According to GGA-PBEsol, Mo6SnPb [Pm-3] (-1.5% biaxial strain in the (001) plane) has a computed bandgap energy of 0.00 eV.
At the SevenNet-0 (machine-learned potential) level, Mn4Fe5Si3 [Imm2] shows a lowest zone-centre optic mode frequency (negative when imaginary) of 65.57 1/cm.
According to rev-vdW-DF2, Ge2ZnO2Cl2 [C2/m] has a mean atomic volume of 17.6 A^3/atom.
At the GGA-PBEsol level, Sr2AuGa [Amm2] shows a lowest zone-centre optic mode frequency (negative when imaginary) of 68.97 1/cm.
At the GGA-PBEsol level, Y2Ni3 [Cmce] (lattice fixed to that of Sc2Ni3) shows an elastic Debye temperature θ_D of 330.5 K.
At the MACE-MPA-0+D3(BJ) (machine-learned potential) level, Ca3Mg2Au2P4 [P-3m1] (remark: without LO-TO splitting) shows a maximum zone-center phonon frequency (no LO-TO splitting) of 315 1/cm.
According to HISS, C4H6N6O3 [C2/c] (biaxially strained by -2.4% in the (001) plane) has a computed smallest direct gap of 3.714 eV.
According to vdW-DF2, Zr2PtS4Se2 [Cm] (remark: doubtful: it includes the strain energy of another functional's geometry) has a heat of formation of -1.16 eV atom⁻¹.
According to GGA-PBEsol, CrPt3 [I4/mmm] (spins alternating (001) planes) has a lattice parameter a of 3.849 Å, a length of lattice vector c of 15.54 Å, a mass density of 18.39 g/cm3 and a mean nearest-neighbor separation of 2.706 Å.
According to PET-OMat-S (machine-learned potential), Ti2Te3 [R-3] (biaxially strained by -1.5% in the (10-10) plane) has a strain energy of 3.409 meV per atom and an avg. in-plane stress (+ = tension) of -1.450 GPa.
At the PBE0@PBE level, Ga2AlP3 [Cm] (+2% biaxial strain in the (010) plane, other dimensions held) shows a computed bandgap energy of 2.72 eV.
At the HLE17 level, Lu5BiTe4 [Immm] shows an electronic density of states near the Fermi level (within about 0.2 eV) of 0.472 states/eV per atom.
According to GGA-PBEsol, W3Cu2Al4 [C2/m] has a mean atomic volume of 14.2 A^3/atom.
At the DFT-LDA level, CoPt5Cu4 [P4/mmm] shows an electronic density of states near the Fermi level (within about 0.2 eV) of 0.929 states/eV per atom, a spin polarisation of the electronic states near the Fermi level of -18.80 % and a maximum site-projected spin moment of 1.892 μ_B.
At the PET-OMAD-S (machine-learned potential) level, Hf4B3C [Pm-3m] shows a mean atomic volume of 13.4 A^3/atom.
According to MACE-MPA-0 (machine-learned potential), Mo2AlC MAX phase has a heat of formation of -0.19 eV atom⁻¹.
At the MACE-MPA-0 (machine-learned potential) level, Fe4IrCuGe2 [P-4m2] shows a G_VRH of 44.05 GPa, an isotropic Young's modulus in the Voigt–Reuss–Hill (VRH) scheme of 120.7 GPa, a stiffness matrix element C11 of 191.3 GPa, a stiffness matrix element C12 of 122.8 GPa, a stiffness matrix element C13 of 147.1 GPa and a stiffness matrix element C33 of 176.2 GPa.
Measurements on N2 (Pa-3) find an optical gap of 8.5 eV (film, 6 K, VUV absorption). According to HSE06+D3(BJ), α-N [Pa-3] (uniaxial strain ∥ [110]: -3.6%) has a computed smallest direct gap of 9.369 eV.
At the GGA-PBEsol level, Ag3AuHg2O8 [P-1] shows an effective mass of electrons of 1.23 m0.
At the r2SCAN meta-GGA level, ThSeF2 [Pmmn] shows a m_h* (harmonic average over directions) of 0.520 m0, a G_VRH of 46.63 GPa, an isotropic Young's modulus in the Voigt–Reuss–Hill (VRH) scheme of 123.2 GPa, a Poisson's ratio from the Hill-averaged bulk and shear moduli of 0.321 and a speed of sound (longitudinal, polycrystalline) of 4.598 km/s.
As measured, UCu2Si2 (I4/mmm) has a saturation moment per atom of 0.35 μB (single crystal, 2 K, magnetisation). At the r2SCAN meta-GGA level, UCu2Si2 [I4/mmm] shows a magnetization M of 0.00 μB/atom.
According to DFT-LDA, ScHfIrCo [F-43m] ((110) in-plane biaxial strain of +2%, no out-of-plane cell relaxation) has an electronic density of states near the Fermi level (within about 0.2 eV) of 0.760 states/eV per atom, an average Fermi velocity of 3.695 10⁵ m/s, a spin polarisation of the electronic states near the Fermi level of -8.02 %, a maximum site-projected spin moment of 0.518 μ_B, a strain energy of 14.63 meV per atom and an avg. in-plane stress (+ = tension) of 7.512 GPa.
According to BLYP, ilmenite-type CuVO3 [R-3] (uniaxial strain ∥ [0001]: +4.5%) has a computed smallest direct gap of 0.856 eV.
According to HSE06+D3, Sb2Se2Te [R-3m] (uniaxial strain ∥ [11-20]: -2%) has a computed bandgap energy of 0.80 eV.
At the r2SCAN meta-GGA level, Ba3Zn2Pb2Ge2 [Cm] shows a ⟨d⟩ from the Ge site to its 3 NNs of 2.674 Å.
At the rev-vdW-DF2 level, W2VSnSe8 [P3m1] (lattice fixed to that of W2VSnS8) shows a mean nearest-neighbor separation of 2.546 Å and a ⟨d⟩ from the Se site to its 3 NNs of 2.547 Å.
At the r2SCAN meta-GGA level, Hf2ZrTiO8 [C2/m] shows a m_h* (harmonic average over directions) of 2.125 m0.
At the HSEsol level, PbGe4O9 [C2] (uniaxially strained by +3.6% along [100], zero transverse strain) shows a computed bandgap energy of 5.15 eV.
At the r²SCAN+rVV10 level, PtTaBr6 [C2/m] shows a mass density of 6.096 g/cm3, a mean nearest-neighbor separation of 2.477 Å, a lattice parameter a of 12.75 Å, a unit-cell parameter b of 6.941 Å, a length of lattice vector c of 5.796 Å and a β (conventional cell) of 114.6 deg.
According to r²SCAN+D3(BJ), MgAu2F12 [P-4m2] (pressurized to 0.5 GPa) has a mean atomic volume of 14.7 A^3/atom.
According to r²SCAN+rVV10, V2SSe3 [Pmn21] (biaxially strained by +1.5% in the (001) plane) has a lattice parameter a of 3.387 Å, a unit-cell parameter b of 6.003 Å, a length of lattice vector c of 12.06 Å, a mass density of 5.022 g/cm3, a mean nearest-neighbor separation of 2.406 Å and a shortest Se nearest-neighbour distance of 2.451 Å.
At the rev-vdW-DF2 level, HgSnSeTe [P63mc] shows a mean atomic volume of 33.7 A^3/atom.